Computed values

[MS0] Ti6In2O (space group P-3m1), P-3m1 symmetry prior to optimization (remark: doubtful: it includes the strain energy of another functional's geometry): ΔHf = -0.83 eV/atom
[GGA-PBEsol] AgZn2GaO4 (space group Fmm2) (remark: doubtful: it relaxed to a cell whose proportions differ from the given one's by over 8%): spectral reflectance at 589 nm = 14.69 %, refractive index n (λ = 589 nm) = 2.141, Im(ñ) at 589 nm = 0.414, refractive index n (λ = 193 nm) = 2.054, Im(ñ) at 193 nm = 0.694
[HSE] InTlF6 (space group R-3), with the lattice vectors of InRhF6 (remark: doubtful): harmonic average of the effective mass of holes over crystal directions = 1.875 m₀
[GGA-PBEsol] Co2FeAl (space group Fm-3m), +1.6% (110) biaxial strain: magnetization M = 1.24 μB/atom; vs measured: unstrained Co2FeAl (Fm-3m): saturation moment per atom 1.175 μB (polycrystal, 10 K, M-H loop)
[GGA-PBEsol] Ba2CoPtN (space group P4/mmm), with the lattice vectors of Ca2CoPtN (remark: doubtful): highest spin moment of any atom = 0.000 μB
[GGA-PBEsol] Ga5AsSb4 (space group I-4), +1.5% biaxial strain in the (110) plane: average volume per atom = 27.8 Å³/atom
[r²SCAN] Y2GaAl4Si (space group Amm2): average volume per atom = 19.0 Å³/atom
[SevenNet-l3i5 (machine-learned potential)] CrMoSi3C5 (space group R3m): G_VRH = 65.16 GPa, VRH-averaged elastic modulus E = 179.3 GPa, elastic modulus C11 = 358.3 GPa, elastic modulus C12 = 166.7 GPa, elastic modulus C13 = 184.7 GPa, elastic modulus C33 = 388.8 GPa
[GGA-PBEsol] AgRu7 (space group Fm-3m): ΔHf = 0.38 eV/atom
[TASK] CdAsI (space group P21/m), +3% biaxial strain in the (001) plane: calculated band-gap energy = 0.00 eV
[PBEsol+D3(BJ)] Cd3MgS3Te (space group P3m1), at 4 gigapascals: calculated band-gap energy = 0.16 eV
[r²SCAN] Eu2Pt6Si (space group C2/m): average volume per atom = 18.2 Å³/atom
[GGA-PBEsol] ordered Ta0.5Nb0.5Pd2 (space group Cmmm), -2% (001) biaxial strain: average volume per atom = 15.1 Å³/atom
[DD-RSH-CAM] ordered Ga0.25Al0.75P (space group Pmm2), -0.75% (100) biaxial strain: calculated band-gap energy = 2.25 eV
[RPA@r²SCAN] MoCo3Si5 (space group P3m1): ΔHf = -0.26 eV/atom
[HSE06+D3] CdN3 (space group P2_1/c): calculated band-gap energy = 2.31 eV
[r²SCAN+SOC] Zr4NbN4 (space group I4/m): average volume per atom = 13.0 Å³/atom
[r²SCAN] W3MoO12 (space group I4mm) (remark: doubtful: two programs disagree under PBEsol): mean NN distance = 1.820 angstrom
[WC] CrInF6 (space group R-3): CBM effective mass = 1.82 m₀
[MS2] TlAgMnSnCl6 (space group R3), with the lattice vectors of TlAgMnSnBr6: magnetization M = 0.50 μB/atom
[LDA] InBiSe2 (space group Cm) (remark: doubtful: it includes the strain energy of another functional's geometry): configurational energy relative to the ordered R3m structure containing 40% unlike pairs = -46.67 meV per atom
[optB86b-vdW] FeNi2Ga (space group Fm-3m), ferromagnetic alignment: average volume per atom = 11.6 Å³/atom
[SevenNet-l3i5 (machine-learned potential)] LaZrC2 (space group R-3m): minimum optical phonon frequency ω_min at the Γ point (imaginary modes negative) = 123.7 cm-1
[r²SCAN] URu3B2 (space group P6/mmm): magnetization M = 0.23 μB/atom